We ran DFT-PBEsol on the (110) surface plane of Cs2KNiF6 (space group Fm-3m) (6.3-Å-thick slab) and found that its ionization energy is 4.84 eV.

We ran HISS+SOC on the (110) surface plane of SrPbSe2 (space group P4/mmm) (12.3-Å-thick slab) and found that its ionization energy is 4.59 eV.

When the (100) surface of CdZn4Te5 (space group I-4) (4.9 Å film) is calculated with DFT-PBEsol, the ionization energy is 5.32 eV.

When the (110) surface plane of KHgTlTe (space group F-43m) (8.5-Å-thick slab) is calculated with vdW-DF-cx (remark: doubtful: the cells may differ in a second way, such as a distortion that only some of them made, so their differences needn't come from the stated change), the ionization energy is 3.41 eV.

When the (11-20) surface of YAlCO (space group P63mc) (3.4 Å film) is calculated with DFT-r2SCAN, the ionization energy is 3.60 eV.

We ran MS1 on the (110) surface plane of ordered MgS0.5Te0.5 (space group I-42d) (10.7-Å-thick slab) and found that its ionization energy is 5.94 eV.

We ran r2SCAN+D3(BJ)-ATM on a neutral S vacancy in a sheet of Ga2TeS (32-atom cell) and found that its ionization energy is 5.47 eV.

When an atomically thin sheet of H3CdSI3 (space group P1) (N = 2 layers) is calculated with r2SCAN+D3(BJ) (remark: doubtful), the ionization energy is 5.54 eV.

When an atomically thin sheet of Cd2SnBr6 (space group C2/m) (1 monolayer) is calculated with rVV10, the ionization energy is 6.58 eV.

When the (10-10) surface plane of MgPdF6 (space group R-3) (4.3-Å-thick slab) is calculated with DFT-HSE06, the ionization energy is 9.30 eV.

When the (100) surface of MgZn2S2Se (space group Imm2) (7.8 Å film) is calculated with rev-vdW-DF2, the ionization energy is 6.13 eV.

When the (001) surface plane of BaSiF6 (barium hexafluorosilicate) (space group Fm-3m) (12.8-Å-thick slab) is calculated with DFT-HSE06, the ionization energy is 9.83 eV.

We ran DFT-HSE06 on the (010) surface of AgCd2GaSe4 (space group Cm) (10.4 Å film) and found that its ionization energy is 6.02 eV.

We ran PBEsol+D3(BJ) on the (100) surface of K2NiF4-type Ca2SiO4 (space group I4/mmm) (3.6 Å film) and found that its ionization energy is 4.43 eV.

When the (110) surface plane of cubic cesium potassium antimonide (9.1-Å-thick slab) is calculated with LAK, the ionization energy is 2.76 eV. In experiments on CsK2Sb (Fm-3m), the ionisation energy is 1.9 eV (film, photoemission threshold).

We ran AM05 on the (11-20) surface plane of SrHOCl (space group P6_3mc) (4.1-Å-thick slab) and found that its ionization energy is 5.86 eV.

We ran DFT-r2SCAN on the (101) surface plane of AgAlSe2 (silver aluminum selenide) (space group P4_2/m) (12.9-Å-thick slab) and found that its ionization energy is 6.11 eV.

When the (110) surface plane of Ra2CaWO6 (space group Fm-3m) (9.0-Å-thick slab) is calculated with DFT-HSE06, the ionization energy is 6.04 eV.

When the (100) surface plane of HfGeSe (space group P4/nmm) (11.1-Å-thick slab) is calculated with r2SCAN+D3(BJ)-ATM, the ionization energy is 4.46 eV.

When the (110) surface plane of Fr2Ni3S4 (space group Fmmm) (5.1-Å-thick slab) is calculated with DFT-HSE06, the ionization energy is 3.43 eV.

When an atomically thin sheet of NbPo2H (space group R3m) (N = 3 layers) is calculated with rev-vdW-DF2, the ionization energy is 4.37 eV.

We ran HISS on the (100) surface plane of ordered MgS0.8Se0.2 (space group I4/mmm) (7.4-Å-thick slab) and found that its ionization energy is 5.50 eV.

When the (110) surface plane of CaNbO4 (space group P-1) (11.2-Å-thick slab) is calculated with DFT-HSE06, the ionization energy is 7.04 eV.

When the (010) surface plane of ordered Cd0.5Hg0.5Se (space group Cm) (10.8-Å-thick slab) is calculated with DFT-HSE06, the ionization energy is 5.96 eV.

When the (100) surface plane of ordered Cs0.2Rb0.8I (space group Immm) (7.8-Å-thick slab) is calculated with DFT-HSE06, the ionization energy is 5.70 eV.

When the (11-20) surface plane of ordered Hg0.2Zn0.8S0.2Te0.8 (space group R3m) (6.4-Å-thick slab) is calculated with DFT-HSE06, the ionization energy is 5.81 eV.

When an atomically thin sheet of PbO (lead(II) oxide) (space group Pnma) (N = 4 layers) is calculated with DFT-HSE06, the ionization energy is 5.09 eV.

When the (001) surface plane of Tl2HgBr4 (space group C2/m) (7.7-Å-thick slab) is calculated with DFT-r2SCAN, the ionization energy is 6.00 eV.

We ran BEEF-vdW on the (11-20) surface of Ga2Al2N3P (space group R3m) (8.2 Å film) and found that its ionization energy is 4.86 eV.

We ran DFT-HSE06 on the (010) surface of YSbS3 (space group P21/m) (8.1 Å film) and found that its ionization energy is 5.99 eV.

When the (100) surface plane of SnSe3 (space group P2_1/m) (5.6-Å-thick slab) is calculated with rev-vdW-DF2, the ionization energy is 4.93 eV.

We ran r2SCAN+D3(BJ)-ATM on the (010) surface plane of Cd2ZnTe3 (space group Cc) (13.5-Å-thick slab) and found that its ionization energy is 5.51 eV.